Compound & Space group & System & Theory & Remark & Result & experiment \\
\hline
ZnTe & F-43m & +3% shear strain between [110] and [001] & PBEsol & - & E(ε) − E(0) 2.534 meV/atom; shearing stress (τ) 0.970 GPa & - \\
2H-ScCuO2 & P63/mmc & +2% uniaxial strain along [0001] & HSE06 & - & calculated band gap Eg 3.67 eV & unstrained ScCuO2 (phase not stated): optical gap = 3.3 eV \\
Hf3TiGe2 & Fmm2 & - & HSE06 & - & atomic volume 18.6 Å^3/atom & - \\
B2 RuV & Pm-3m & under biaxial strain of -2% in the (111) plane & SCAN+rVV10 & - & atomic volume 12.9 Å^3/atom & unstrained RuV (Pm-3m): volume = 13.50 Å³/atom (diffraction) \\
Ga3PdSr & I4mm & - & PBEsol & - & atomic volume 20.0 Å^3/atom & - \\
CrNi2 & Immm & lattice fixed to that of MoNi2 & PBEsol & without LO-TO splitting & top zone-centre optical mode 232 1/cm & - \\
Co2Mg2O5Zn & Imm2 & - & r2SCAN & - & atomic volume 11.8 Å^3/atom & - \\
infinite-layer SrCuO2 & P4/mmm & +6.75% shear strain between [110] and [001] & PET-OMAD-S (machine-learned potential) & - & E(ε) − E(0) 9.081 meV/atom; shearing stress (τ) 3.406 GPa & - \\